Relaxed structures from a DFT study of Pd on Mo's site in MoS2 (R3m)

They can include metastable forms and reference structures, such as a clean host or a free molecule. Learned potentials proposed many of the starting structures, and made any amorphous part.

A periodic cell (Mo15PdS32, charge +1, net moment 3 μB), relaxed in HSE06 with forces of up to 0.21 eV/Å left:
48
Lattice="6.3508 -3.6667 -6.1949 0 7.3333 -6.1949 6.3508 3.6667 6.1949" pbc="T T T"
S 6.334 -1.73 -7.735
S 4.766 0.956 -7.745
S 7.954 0.957 -7.738
S 3.213 3.649 -7.749
S 6.369 3.675 -7.734
S 9.526 3.67 -7.739
S 1.67 6.353 -7.741
S 4.803 6.406 -7.748
S 7.937 6.415 -7.743
S 11.123 6.427 -7.683
Mo 4.723 -0.839 -6.198
Mo 7.931 -0.847 -6.199
Mo 3.184 1.839 -6.195
Mo 6.36 1.851 -6.194
Mo 1.641 4.513 -6.2
Mo 4.785 4.584 -6.197
Mo 7.948 4.591 -6.193
Mo 3.238 7.287 -6.202
S 6.333 -1.744 -4.672
S 6.366 3.675 -4.655
S 1.659 6.359 -4.671
S 11.108 6.418 -4.683
S 4.768 0.953 -4.646
S 7.952 0.951 -4.65
S 3.211 3.653 -4.645
S 9.523 3.667 -4.643
S 4.796 6.406 -4.645
S 7.932 6.414 -4.642
S 3.167 1.832 -1.529
S 6.347 1.837 -1.538
S 9.517 1.845 -1.529
S 4.766 4.579 -1.535
S 7.939 4.584 -1.533
S 6.352 7.325 -1.528
Mo 6.356 0.001 0
Mo 9.477 0.006 0.005
Pd 0.35 0.195 -0.022
Mo 4.762 2.746 -0.002
Mo 7.928 2.753 0.002
Mo 3.187 5.511 0.002
Mo 6.352 5.492 0.002
Mo 4.745 8.213 0.005
S 3.166 1.828 1.521
S 6.343 1.835 1.539
S 9.519 1.848 1.534
S 4.766 4.575 1.539
S 7.94 4.585 1.538
S 6.359 7.326 1.531

A periodic cell (Mo15PdS32, charge +2), relaxed in DD-RSH-CAM with forces of up to 0.19 eV/Å left:
48
Lattice="6.3508 -3.6667 -6.1949 0 7.3333 -6.1949 6.3508 3.6667 6.1949" pbc="T T T"
S 6.376 -1.671 -7.836
S 1.741 6.354 -7.841
S 4.759 0.941 -7.742
S 3.189 3.655 -7.738
S 6.366 3.677 -7.739
S 9.536 3.686 -7.68
S 7.946 6.409 -7.698
S 11.095 6.417 -7.593
Mo 4.786 -0.875 -6.211
Mo 6.36 1.848 -6.207
Mo 1.634 4.587 -6.206
Mo 4.781 4.588 -6.206
Mo 7.917 4.575 -6.161
Mo 11.058 4.596 -6.078
Mo 9.489 7.283 -6.1
S 6.367 -1.818 -4.752
S 4.773 0.932 -4.672
S 7.947 0.916 -4.673
S 3.194 3.671 -4.67
S 1.611 6.428 -4.747
S 4.764 6.422 -4.663
S 9.471 3.608 -4.613
S 6.329 3.657 -4.645
S 7.865 6.402 -4.608
S 10.874 6.275 -4.444
S 4.837 -0.924 -1.576
S 3.225 1.867 -1.579
S 1.619 4.655 -1.568
S 6.39 1.844 -1.54
S 9.547 1.793 -1.494
S 4.794 4.608 -1.535
S 7.935 4.584 -1.524
S 6.32 7.378 -1.483
Pd 0.346 0.18 -0.224
Mo 3.247 -0.014 -0.068
Mo 1.611 2.811 -0.063
Mo 6.353 0.012 0.003
Mo 7.961 2.748 0.017
Mo 4.793 2.762 -0.017
Mo 3.192 5.495 0.009
Mo 6.362 5.519 0.02
Mo 9.527 5.502 -0.006
S 3.182 1.836 1.48
S 6.356 1.846 1.543
S 4.783 4.576 1.547
S 7.952 4.589 1.549
S 9.559 1.839 1.562
S 6.374 7.355 1.569

A periodic cell (Mo15PdS32, charge +1, net moment 1 μB), relaxed in DD-RSH-CAM with forces of up to 0.12 eV/Å left:
48
Lattice="6.3508 -3.6667 -6.1949 0 7.3333 -6.1949 6.3508 3.6667 6.1949" pbc="T T T"
S 6.381 -1.606 -7.842
S 7.976 1.013 -7.763
S 1.704 6.362 -7.812
S 4.762 0.962 -7.744
S 3.191 3.656 -7.75
S 6.367 3.688 -7.738
S 9.535 3.685 -7.699
S 7.961 6.411 -7.697
S 11.141 6.423 -7.575
Mo 4.789 -0.844 -6.213
Mo 3.183 1.842 -6.201
Mo 6.363 1.862 -6.207
Mo 4.775 4.592 -6.207
Mo 7.928 4.58 -6.167
Mo 11.084 4.548 -6.103
Mo 9.516 7.26 -6.096
S 1.583 6.419 -4.76
S 6.38 -1.735 -4.732
S 7.956 0.948 -4.668
S 4.775 0.953 -4.668
S 3.194 3.672 -4.661
S 6.335 3.671 -4.651
S 4.764 6.42 -4.664
S 9.484 3.62 -4.611
S 7.876 6.399 -4.614
S 10.919 6.29 -4.483
S 4.828 -0.921 -1.568
S 3.219 1.863 -1.569
S 6.393 1.838 -1.539
S 9.569 1.792 -1.489
S 4.791 4.595 -1.533
S 7.945 4.566 -1.524
S 6.33 7.334 -1.501
Pd 0.405 0.304 -0.193
Mo 3.241 -0.027 -0.057
Mo 1.615 2.852 -0.058
Mo 6.358 0.01 0.003
Mo 7.964 2.735 0.019
Mo 4.796 2.754 -0.013
Mo 3.196 5.508 0.008
Mo 6.365 5.492 0.018
Mo 7.968 8.197 -0.017
S 3.178 1.837 1.483
S 6.36 1.838 1.546
S 4.78 4.568 1.546
S 7.96 4.573 1.548
S 9.581 1.839 1.558
S 6.386 7.324 1.56

A periodic cell (Mo15PdS32, net moment 2 μB), relaxed in DD-RSH-CAM:
48
Lattice="6.3508 -3.6667 -6.1949 0 7.3333 -6.1949 6.3508 3.6667 6.1949" pbc="T T T"
S 3.198 3.644 -7.752
S 4.791 6.399 -7.752
S 11.022 6.364 -7.759
S 6.329 -1.729 -7.731
S 4.756 0.95 -7.75
S 7.941 0.957 -7.743
S 9.501 3.649 -7.737
S 6.346 3.665 -7.742
S 1.656 6.349 -7.735
S 7.914 6.405 -7.736
Mo 4.721 -0.838 -6.197
Mo 7.923 -0.836 -6.197
Mo 6.346 1.848 -6.198
Mo 1.636 4.508 -6.199
Mo 4.772 4.578 -6.199
Mo 7.921 4.574 -6.198
Mo 11.063 4.567 -6.199
Mo 3.239 7.277 -6.2
Mo 6.337 7.328 -6.197
Mo 9.486 7.303 -6.197
S 6.33 -1.727 -4.662
S 6.347 3.667 -4.656
S 9.502 3.651 -4.657
S 1.66 6.347 -4.662
S 7.914 6.403 -4.658
S 4.756 0.95 -4.645
S 7.942 0.958 -4.649
S 3.2 3.644 -4.646
S 4.79 6.398 -4.643
S 11.022 6.363 -4.634
S 3.163 1.831 -1.524
S 6.344 1.83 -1.539
S 9.521 1.82 -1.526
S 4.762 4.575 -1.538
S 7.931 4.579 -1.535
S 6.331 7.337 -1.526
Pd 0.457 0.257 -0.001
Mo 4.762 2.744 -0.002
Mo 7.928 2.744 -0.001
Mo 3.174 5.498 -0.002
Mo 6.342 5.493 -0.002
Mo 9.527 5.501 -0.005
S 3.163 1.829 1.518
S 6.344 1.829 1.537
S 9.521 1.821 1.523
S 4.762 4.572 1.537
S 7.933 4.58 1.531
S 6.332 7.338 1.519

A periodic cell (Mo15PdS32, charge -1, net moment 1 μB), relaxed in DD-RSH-CAM with forces of up to 0.11 eV/Å left:
48
Lattice="6.3508 -3.6667 -6.1949 0 7.3333 -6.1949 6.3508 3.6667 6.1949" pbc="T T T"
S 6.357 -1.639 -7.859
S 4.753 0.984 -7.772
S 7.908 6.409 -7.755
S 3.19 3.683 -7.727
S 6.351 3.691 -7.746
S 9.51 3.681 -7.733
S 1.625 6.443 -7.62
S 11.067 6.425 -7.632
Mo 3.185 1.849 -6.206
Mo 6.354 1.859 -6.226
Mo 9.521 1.854 -6.209
Mo 4.784 4.59 -6.192
Mo 7.921 4.589 -6.194
Mo 11.028 4.566 -6.15
Mo 9.421 7.34 -6.179
Mo 1.671 4.573 -6.148
S 6.366 -1.871 -4.824
S 4.78 0.912 -4.696
S 7.933 0.923 -4.691
S 6.352 3.661 -4.661
S 3.235 3.636 -4.633
S 9.466 3.634 -4.633
S 10.934 6.343 -4.572
S 1.756 6.361 -4.579
S 4.824 6.416 -4.629
S 7.884 6.413 -4.631
S 4.801 -0.923 -1.56
S 3.195 1.839 -1.56
S 9.525 1.839 -1.562
S 1.605 4.655 -1.584
S 6.356 1.842 -1.548
S 4.779 4.613 -1.543
S 7.929 4.609 -1.541
S 6.354 7.384 -1.483
Mo 1.6 2.817 -0.085
Mo 11.133 2.8 -0.094
Mo 3.296 0.016 0.016
Mo 6.357 -0.004 -0.01
Mo 4.771 2.773 -0.021
Mo 7.945 2.767 -0.021
Mo 6.355 5.519 0.011
Pd 6.337 10.456 0.186
S 3.162 1.881 1.497
S 6.357 1.852 1.513
S 9.563 1.876 1.494
S 4.763 4.595 1.526
S 7.944 4.59 1.528
S 6.352 7.34 1.555

A periodic cell (Mo15PdS32, charge -2), relaxed in DD-RSH-CAM with forces of up to 0.10 eV/Å left:
48
Lattice="6.3508 -3.6667 -6.1949 0 7.3333 -6.1949 6.3508 3.6667 6.1949" pbc="T T T"
S 4.771 0.961 -7.763
S 3.212 3.648 -7.763
S 4.809 6.401 -7.75
S 6.314 -1.704 -7.721
S 7.95 0.974 -7.748
S 6.36 3.676 -7.738
S 9.527 3.668 -7.727
S 1.654 6.327 -7.719
S 7.952 6.42 -7.721
S 11.088 6.392 -7.729
Mo 7.917 -0.809 -6.201
Mo 9.525 1.845 -6.194
Mo 3.217 1.855 -6.2
Mo 6.357 1.854 -6.2
Mo 4.777 4.581 -6.2
Mo 7.937 4.582 -6.195
Mo 3.251 7.262 -6.203
Mo 6.352 7.326 -6.194
S 6.316 -1.711 -4.684
S 6.358 3.675 -4.661
S 9.521 3.663 -4.657
S 1.649 6.331 -4.688
S 7.944 6.415 -4.661
S 4.773 0.962 -4.635
S 7.947 0.971 -4.646
S 3.215 3.648 -4.636
S 4.803 6.399 -4.644
S 11.073 6.381 -4.636
S 3.155 1.829 -1.52
S 6.347 1.832 -1.531
S 9.51 1.825 -1.524
S 4.764 4.574 -1.53
S 7.95 4.588 -1.522
S 6.334 7.319 -1.523
Mo 9.51 0.014 0.011
Pd 0.52 0.307 -0.014
Mo 4.757 2.739 0
Mo 7.931 2.747 0.004
Mo 11.037 2.855 -0.002
Mo 6.346 5.489 0.004
Mo 7.991 8.131 -0.003
Mo 4.756 8.22 0.007
S 3.152 1.823 1.511
S 6.342 1.831 1.536
S 9.513 1.831 1.535
S 4.76 4.568 1.537
S 7.956 4.59 1.526
S 6.341 7.32 1.527

A periodic cell (Mo15PdS32, charge -3, net moment 1 μB), relaxed in DD-RSH-CAM:
48
Lattice="6.3508 -3.6667 -6.1949 0 7.3333 -6.1949 6.3508 3.6667 6.1949" pbc="T T T"
S 4.808 6.392 -7.758
S 7.891 6.392 -7.758
S 6.349 -1.734 -7.742
S 4.766 0.94 -7.74
S 7.933 0.94 -7.74
S 3.216 3.64 -7.75
S 9.482 3.64 -7.75
S 6.349 3.662 -7.75
S 1.694 6.389 -7.714
S 11.004 6.39 -7.715
Mo 4.761 -0.857 -6.193
Mo 7.938 -0.857 -6.192
Mo 3.191 1.84 -6.196
Mo 9.509 1.841 -6.196
Mo 6.35 1.85 -6.2
Mo 1.681 4.523 -6.196
Mo 11.019 4.524 -6.197
Mo 4.788 4.569 -6.201
Mo 7.912 4.569 -6.201
Mo 3.299 7.317 -6.192
Mo 6.35 7.303 -6.197
Mo 9.402 7.317 -6.192
S 4.768 0.946 -4.652
S 7.931 0.947 -4.652
S 6.35 3.662 -4.655
S 1.698 6.383 -4.671
S 11.002 6.383 -4.67
S 6.35 -1.729 -4.647
S 3.222 3.639 -4.645
S 9.478 3.64 -4.645
S 4.812 6.386 -4.634
S 7.888 6.386 -4.634
S 3.159 1.834 -1.512
S 6.349 1.827 -1.527
S 9.538 1.833 -1.513
S 4.761 4.578 -1.53
S 7.937 4.578 -1.53
S 6.349 7.333 -1.513
Mo 4.76 2.748 0.004
Mo 7.939 2.748 0.004
Mo 6.35 5.494 0.003
Pd 6.35 10.366 0.003
S 3.159 1.832 1.519
S 6.35 1.825 1.533
S 9.539 1.833 1.519
S 4.76 4.582 1.537
S 7.939 4.582 1.537
S 6.349 7.336 1.511

A periodic cell (Mo15PdS32, charge +4), relaxed in DD-RSH-CAM:
48
Lattice="6.3508 -3.6667 -6.1949 0 7.3333 -6.1949 6.3508 3.6667 6.1949" pbc="T T T"
S 4.799 6.406 -7.758
S 7.908 6.405 -7.759
S 6.355 -1.791 -7.707
S 4.758 0.937 -7.736
S 7.95 0.935 -7.735
S 3.192 3.658 -7.737
S 6.354 3.662 -7.733
S 9.516 3.656 -7.737
S 1.638 6.407 -7.716
S 11.071 6.409 -7.716
Mo 4.75 -0.869 -6.196
Mo 7.959 -0.871 -6.195
Mo 6.355 1.835 -6.191
Mo 1.629 4.566 -6.197
Mo 4.774 4.584 -6.196
Mo 7.935 4.584 -6.196
Mo 11.081 4.566 -6.199
Mo 3.247 7.315 -6.201
Mo 9.462 7.315 -6.204
S 6.353 -1.798 -4.687
S 3.191 3.662 -4.652
S 6.354 3.667 -4.653
S 9.519 3.662 -4.653
S 1.637 6.411 -4.686
S 11.073 6.413 -4.688
S 4.758 0.933 -4.65
S 7.95 0.932 -4.649
S 4.798 6.408 -4.639
S 7.912 6.408 -4.64
S 6.353 1.846 -1.552
S 3.184 1.838 -1.54
S 9.523 1.839 -1.542
S 4.772 4.582 -1.544
S 7.934 4.583 -1.544
S 6.354 7.337 -1.538
Pd 0.007 0.001 -0.007
Mo 6.355 0.014 -0.005
Mo 4.774 2.75 -0.004
Mo 7.936 2.75 -0.005
Mo 3.193 5.497 0.002
Mo 6.354 5.504 -0.005
Mo 9.516 5.497 0.001
S 3.19 1.836 1.536
S 6.355 1.844 1.542
S 9.519 1.836 1.534
S 4.778 4.582 1.539
S 7.931 4.581 1.538
S 6.353 7.335 1.532

A periodic cell (Mo15PdS32, charge -4), relaxed in DD-RSH-CAM:
48
Lattice="6.3508 -3.6667 -6.1949 0 7.3333 -6.1949 6.3508 3.6667 6.1949" pbc="T T T"
S 3.222 3.642 -7.754
S 9.476 3.642 -7.754
S 4.807 6.393 -7.757
S 7.893 6.393 -7.756
S 6.349 -1.745 -7.721
S 4.771 0.939 -7.741
S 7.927 0.94 -7.74
S 6.349 3.663 -7.746
S 1.695 6.394 -7.712
S 11.004 6.394 -7.712
Mo 4.757 -0.85 -6.193
Mo 7.941 -0.849 -6.191
Mo 6.35 1.845 -6.201
Mo 3.212 1.853 -6.197
Mo 9.488 1.853 -6.197
Mo 1.685 4.492 -6.197
Mo 11.014 4.493 -6.196
Mo 4.786 4.573 -6.201
Mo 7.914 4.573 -6.201
Mo 3.305 7.325 -6.192
Mo 6.35 7.293 -6.196
Mo 9.396 7.326 -6.192
S 6.35 -1.737 -4.664
S 4.773 0.946 -4.651
S 7.926 0.948 -4.651
S 6.35 3.663 -4.659
S 1.697 6.388 -4.675
S 11.003 6.388 -4.674
S 3.227 3.641 -4.641
S 9.473 3.641 -4.641
S 4.81 6.387 -4.635
S 7.89 6.387 -4.635
S 3.156 1.837 -1.508
S 6.349 1.829 -1.519
S 9.54 1.837 -1.51
S 4.751 4.585 -1.525
S 7.946 4.586 -1.525
S 6.348 7.329 -1.511
Mo 4.752 2.753 0.005
Mo 7.947 2.754 0.004
Mo 6.349 5.495 0.003
Pd 6.35 10.317 0
S 3.156 1.835 1.516
S 6.35 1.827 1.527
S 9.542 1.835 1.516
S 4.75 4.59 1.532
S 7.949 4.59 1.531
S 6.349 7.331 1.509

A periodic cell (Mo15PdS32, charge +3, net moment 1 μB), relaxed in DD-RSH-CAM with forces of up to 0.22 eV/Å left:
48
Lattice="6.3508 -3.6667 -6.1949 0 7.3333 -6.1949 6.3508 3.6667 6.1949" pbc="T T T"
S 1.676 6.378 -7.768
S 11.033 6.38 -7.766
S 6.353 -1.781 -7.67
S 4.76 0.94 -7.723
S 7.947 0.94 -7.724
S 3.198 3.647 -7.742
S 9.509 3.648 -7.743
S 6.353 3.664 -7.737
Mo 4.768 -0.862 -6.171
Mo 7.942 -0.863 -6.174
Mo 6.355 1.849 -6.186
Mo 1.626 4.573 -6.216
Mo 4.776 4.585 -6.2
Mo 7.933 4.585 -6.201
Mo 11.083 4.574 -6.217
Mo 3.228 7.311 -6.202
Mo 9.481 7.31 -6.201
S 3.185 3.67 -4.659
S 6.354 3.678 -4.653
S 9.524 3.67 -4.661
S 1.64 6.416 -4.694
S 4.796 6.409 -4.65
S 11.069 6.416 -4.693
S 6.355 -1.688 -4.597
S 4.756 0.957 -4.64
S 7.953 0.956 -4.641
S 7.912 6.409 -4.65
S 4.797 -0.922 -1.559
S 7.911 -0.922 -1.558
S 3.167 1.843 -1.527
S 6.354 1.849 -1.546
S 9.541 1.844 -1.524
S 4.77 4.579 -1.538
S 7.938 4.579 -1.537
S 6.354 7.326 -1.549
Pd 6.358 10.803 -0.092
Mo 6.354 0.017 -0.008
Mo 4.77 2.75 0.002
Mo 7.939 2.75 0.004
Mo 3.191 5.501 0.005
Mo 6.355 5.503 -0.005
Mo 9.518 5.501 0.006
S 3.178 1.834 1.537
S 6.354 1.84 1.545
S 9.53 1.833 1.54
S 4.779 4.584 1.542
S 7.929 4.585 1.543
S 6.354 7.345 1.518

A periodic cell (Mo15PdS32, charge -2, net moment 2 μB), relaxed in DD-RSH-CAM with forces of up to 0.16 eV/Å left:
48
Lattice="6.3508 -3.6667 -6.1949 0 7.3333 -6.1949 6.3508 3.6667 6.1949" pbc="T T T"
S 6.355 -1.658 -7.823
S 4.761 0.984 -7.769
S 7.947 0.984 -7.769
S 6.353 3.693 -7.752
S 3.201 3.679 -7.741
S 9.506 3.678 -7.742
S 11.071 6.426 -7.651
S 1.636 6.428 -7.649
Mo 4.774 -0.839 -6.254
Mo 7.939 -0.839 -6.254
Mo 3.194 1.858 -6.207
Mo 6.354 1.867 -6.222
Mo 9.514 1.858 -6.207
Mo 1.678 4.534 -6.16
Mo 11.031 4.534 -6.161
Mo 4.786 4.591 -6.199
Mo 7.923 4.591 -6.199
S 6.356 -1.816 -4.799
S 4.779 0.942 -4.681
S 7.93 0.942 -4.681
S 6.354 3.672 -4.662
S 3.24 3.641 -4.634
S 9.468 3.641 -4.635
S 1.748 6.358 -4.589
S 4.816 6.413 -4.64
S 7.893 6.413 -4.64
S 10.959 6.355 -4.588
S 4.796 -0.921 -1.558
S 7.912 -0.921 -1.558
S 3.176 1.841 -1.543
S 6.354 1.846 -1.54
S 9.533 1.84 -1.542
S 4.769 4.608 -1.54
S 7.939 4.607 -1.54
S 6.354 7.364 -1.491
Mo 3.288 0.017 0.01
Mo 6.355 -0.004 -0.01
Mo 9.422 0.014 0.01
Mo 4.763 2.771 -0.015
Mo 7.947 2.771 -0.015
Mo 6.354 5.507 0.006
Pd 6.353 10.415 0.142
S 3.154 1.869 1.501
S 6.355 1.85 1.513
S 9.556 1.868 1.5
S 4.757 4.596 1.528
S 7.952 4.596 1.528
S 6.354 7.333 1.538

A periodic cell (Mo15PdS32), relaxed in DD-RSH-CAM with forces of up to 0.13 eV/Å left:
48
Lattice="6.3508 -3.6667 -6.1949 0 7.3333 -6.1949 6.3508 3.6667 6.1949" pbc="T T T"
S 6.366 -1.681 -7.761
S 1.68 6.37 -7.75
S 4.811 6.403 -7.752
S 4.754 0.944 -7.74
S 7.95 0.984 -7.747
S 3.178 3.657 -7.735
S 6.35 3.673 -7.742
S 9.516 3.662 -7.731
S 7.931 6.411 -7.728
S 11.085 6.386 -7.695
Mo 4.735 -0.859 -6.198
Mo 7.94 -0.806 -6.204
Mo 9.53 1.843 -6.194
Mo 6.35 1.856 -6.199
Mo 4.777 4.583 -6.2
Mo 7.926 4.576 -6.193
Mo 11.092 4.569 -6.183
Mo 3.258 7.274 -6.204
Mo 9.524 7.282 -6.181
S 6.366 -1.7 -4.659
S 4.758 0.943 -4.655
S 3.181 3.66 -4.662
S 6.346 3.672 -4.654
S 1.66 6.378 -4.671
S 7.918 6.406 -4.651
S 7.947 0.976 -4.648
S 9.507 3.652 -4.649
S 4.802 6.401 -4.643
S 11.046 6.361 -4.639
S 3.181 1.84 -1.522
S 6.355 1.832 -1.543
S 9.541 1.824 -1.519
S 4.764 4.578 -1.537
S 7.932 4.567 -1.531
S 6.343 7.317 -1.532
Mo 6.351 0.006 0.001
Pd 0.503 0.311 -0.03
Mo 4.779 2.749 0
Mo 7.935 2.73 0.004
Mo 6.342 5.488 0.003
Mo 9.526 5.502 -0.003
Mo 7.934 8.18 -0.005
S 3.177 1.836 1.513
S 6.351 1.831 1.547
S 9.543 1.831 1.53
S 4.763 4.574 1.542
S 7.936 4.568 1.535
S 6.352 7.317 1.536

A periodic cell (Mo15PdS32, charge +2, net moment 2 μB), relaxed in DD-RSH-CAM with forces of up to 0.13 eV/Å left:
48
Lattice="6.3508 -3.6667 -6.1949 0 7.3333 -6.1949 6.3508 3.6667 6.1949" pbc="T T T"
S 6.369 -1.651 -7.789
S 4.767 0.96 -7.737
S 7.968 0.981 -7.743
S 3.193 3.657 -7.744
S 6.361 3.685 -7.732
S 9.53 3.666 -7.732
S 1.626 6.389 -7.737
S 4.792 6.413 -7.747
S 7.935 6.407 -7.733
S 11.133 6.413 -7.642
Mo 4.778 -0.853 -6.202
Mo 7.959 -0.837 -6.217
Mo 3.176 1.835 -6.196
Mo 6.363 1.862 -6.196
Mo 4.77 4.592 -6.196
Mo 7.945 4.589 -6.185
Mo 3.218 7.309 -6.208
Mo 9.498 7.297 -6.181
S 6.363 -1.71 -4.68
S 4.769 0.953 -4.661
S 7.96 0.955 -4.657
S 3.191 3.662 -4.651
S 6.354 3.68 -4.651
S 1.575 6.402 -4.706
S 9.514 3.648 -4.631
S 11.045 6.347 -4.617
S 4.772 6.414 -4.647
S 7.924 6.405 -4.633
S 3.191 1.839 -1.543
S 6.37 1.832 -1.54
S 9.553 1.817 -1.528
S 4.78 4.571 -1.538
S 7.949 4.563 -1.537
S 6.349 7.303 -1.525
Pd 0.232 0.259 -0.084
Mo 6.358 0.005 0.005
Mo 4.779 2.743 -0.003
Mo 7.957 2.737 0.002
Mo 3.2 5.507 0.005
Mo 6.365 5.474 0.004
Mo 4.748 8.189 0.028
Mo 7.961 8.192 -0.005
S 3.176 1.835 1.519
S 6.364 1.835 1.543
S 9.559 1.825 1.536
S 4.778 4.562 1.543
S 7.955 4.563 1.542
S 6.366 7.298 1.541

A periodic cell (Mo15PdS32, charge -1, net moment 3 μB), relaxed in DD-RSH-CAM with forces of up to 0.21 eV/Å left:
48
Lattice="6.3508 -3.6667 -6.1949 0 7.3333 -6.1949 6.3508 3.6667 6.1949" pbc="T T T"
S 6.354 -1.629 -7.855
S 4.755 0.993 -7.768
S 7.953 0.994 -7.769
S 3.189 3.683 -7.736
S 6.354 3.694 -7.749
S 9.518 3.683 -7.737
S 1.625 6.43 -7.656
S 4.796 6.409 -7.75
S 7.912 6.41 -7.749
S 11.082 6.43 -7.656
Mo 4.783 -0.832 -6.261
Mo 7.927 -0.831 -6.261
Mo 3.182 1.857 -6.206
Mo 6.355 1.868 -6.222
Mo 9.527 1.857 -6.207
Mo 1.652 4.537 -6.159
Mo 11.057 4.538 -6.16
Mo 4.784 4.59 -6.197
Mo 7.926 4.59 -6.197
Mo 3.265 7.314 -6.182
Mo 9.445 7.315 -6.182
S 6.356 -1.795 -4.778
S 4.775 0.945 -4.685
S 7.935 0.946 -4.685
S 6.355 3.67 -4.661
S 3.227 3.643 -4.635
S 9.482 3.644 -4.636
S 1.735 6.358 -4.583
S 4.817 6.409 -4.639
S 7.892 6.409 -4.639
S 10.972 6.357 -4.583
S 3.166 1.829 -1.54
S 6.354 1.844 -1.547
S 9.541 1.829 -1.54
S 4.771 4.597 -1.542
S 7.936 4.597 -1.542
S 6.354 7.354 -1.498
Mo 6.355 0.008 -0.008
Mo 4.764 2.761 -0.015
Mo 7.946 2.762 -0.015
Mo 6.355 5.501 0.005
Pd 6.354 10.503 0.158
S 3.141 1.86 1.493
S 6.354 1.851 1.521
S 9.567 1.86 1.494
S 4.759 4.584 1.528
S 7.949 4.584 1.529
S 6.354 7.32 1.544

A periodic cell (Mo15PdS32, charge +1, net moment 3 μB), relaxed in DD-RSH-CAM with forces of up to 0.25 eV/Å left:
48
Lattice="6.3508 -3.6667 -6.1949 0 7.3333 -6.1949 6.3508 3.6667 6.1949" pbc="T T T"
S 6.333 -1.728 -7.735
S 4.766 0.957 -7.745
S 7.954 0.957 -7.737
S 3.213 3.649 -7.749
S 6.368 3.674 -7.733
S 9.525 3.67 -7.739
S 1.672 6.352 -7.741
S 4.803 6.405 -7.749
S 7.936 6.415 -7.743
S 11.119 6.426 -7.683
Mo 4.723 -0.838 -6.198
Mo 7.933 -0.848 -6.199
Mo 3.183 1.839 -6.195
Mo 6.36 1.85 -6.194
Mo 1.642 4.512 -6.2
Mo 11.096 4.547 -6.19
Mo 4.785 4.584 -6.196
Mo 7.948 4.591 -6.193
Mo 3.239 7.289 -6.202
S 6.332 -1.742 -4.672
S 7.953 0.951 -4.651
S 6.366 3.674 -4.655
S 1.661 6.357 -4.672
S 11.105 6.417 -4.682
S 4.767 0.953 -4.646
S 3.211 3.653 -4.645
S 9.522 3.667 -4.643
S 4.796 6.406 -4.645
S 7.93 6.413 -4.642
S 3.167 1.833 -1.53
S 6.347 1.837 -1.538
S 9.517 1.845 -1.528
S 4.767 4.579 -1.535
S 7.938 4.584 -1.534
S 6.352 7.326 -1.528
Mo 6.355 0.002 0
Mo 9.476 0.005 0.005
Pd 0.354 0.196 -0.022
Mo 4.762 2.746 -0.002
Mo 7.928 2.753 0.002
Mo 3.188 5.51 0.002
Mo 6.353 5.492 0.002
S 3.167 1.828 1.522
S 6.343 1.836 1.539
S 9.519 1.848 1.534
S 4.767 4.574 1.539
S 7.94 4.585 1.538
S 6.358 7.326 1.53

A periodic cell (Mo15PdS32, charge -2), relaxed in HSE06 with forces of up to 0.10 eV/Å left:
48
Lattice="6.3508 -3.6667 -6.1949 0 7.3333 -6.1949 6.3508 3.6667 6.1949" pbc="T T T"
S 6.354 -1.661 -7.821
S 4.758 0.988 -7.767
S 7.95 0.988 -7.767
S 6.353 3.693 -7.75
S 3.199 3.68 -7.741
S 9.508 3.68 -7.742
S 1.639 6.424 -7.663
S 11.068 6.423 -7.663
Mo 4.783 -0.831 -6.248
Mo 7.929 -0.831 -6.248
Mo 3.192 1.863 -6.206
Mo 6.355 1.869 -6.221
Mo 9.518 1.863 -6.206
Mo 1.673 4.544 -6.163
Mo 11.036 4.544 -6.164
Mo 4.786 4.591 -6.199
Mo 7.923 4.591 -6.199
Mo 3.286 7.333 -6.185
Mo 6.355 7.326 -6.204
Mo 9.422 7.331 -6.185
S 6.355 -1.811 -4.787
S 4.776 0.95 -4.677
S 7.934 0.95 -4.677
S 6.354 3.674 -4.663
S 3.235 3.646 -4.635
S 9.474 3.646 -4.636
S 1.738 6.362 -4.592
S 4.816 6.412 -4.635
S 7.892 6.411 -4.634
S 10.969 6.36 -4.592
S 4.799 -0.921 -1.563
S 7.908 -0.921 -1.563
S 3.17 1.838 -1.539
S 6.354 1.844 -1.538
S 9.54 1.838 -1.539
S 4.77 4.602 -1.537
S 7.939 4.602 -1.537
S 6.354 7.361 -1.496
Mo 4.761 2.765 -0.013
Mo 7.95 2.765 -0.012
Mo 6.355 5.51 0.006
Pd 6.354 10.413 0.125
S 6.355 1.847 1.516
S 3.15 1.865 1.502
S 9.561 1.864 1.502
S 4.759 4.592 1.528
S 7.95 4.592 1.528
S 6.354 7.333 1.538

A periodic cell (Mo15PdS32, charge -1, net moment 1 μB), relaxed in HSE06:
48
Lattice="6.3508 -3.6667 -6.1949 0 7.3333 -6.1949 6.3508 3.6667 6.1949" pbc="T T T"
S 10.972 6.332 -7.856
S 9.48 3.629 -7.772
S 6.321 -1.777 -7.653
S 7.918 0.937 -7.733
S 6.322 3.659 -7.748
S 4.758 6.401 -7.736
S 1.579 6.376 -7.64
Mo 7.912 -0.819 -6.155
Mo 6.334 1.847 -6.195
Mo 9.504 1.837 -6.206
Mo 4.76 4.575 -6.196
Mo 7.914 4.571 -6.227
Mo 3.233 7.266 -6.154
Mo 6.334 7.328 -6.197
S 11.159 6.433 -4.811
S 6.35 3.675 -4.665
S 9.514 3.677 -4.691
S 7.952 6.406 -4.698
S 6.326 -1.648 -4.583
S 4.742 0.95 -4.636
S 7.937 0.993 -4.634
S 3.183 3.639 -4.639
S 1.699 6.315 -4.589
S 4.811 6.392 -4.632
S 7.887 -0.927 -1.567
S 9.511 1.841 -1.555
S 11.099 4.606 -1.556
S 6.348 7.306 -1.556
S 9.529 7.315 -1.555
S 3.132 1.816 -1.486
S 6.317 1.827 -1.538
S 4.739 4.56 -1.539
S 7.924 4.573 -1.539
Mo 9.501 -0.03 -0.083
Mo 4.723 8.212 -0.073
Mo 4.748 2.739 0.01
Mo 7.914 2.734 -0.014
Mo 11.049 2.831 0.01
Mo 6.325 5.481 -0.013
Mo 9.522 5.501 -0.002
Mo 7.957 8.142 0.007
Pd 0.488 0.303 0.152
S 3.161 1.837 1.548
S 6.344 1.827 1.538
S 9.505 1.793 1.5
S 4.745 4.579 1.531
S 7.916 4.568 1.524
S 6.3 7.322 1.506
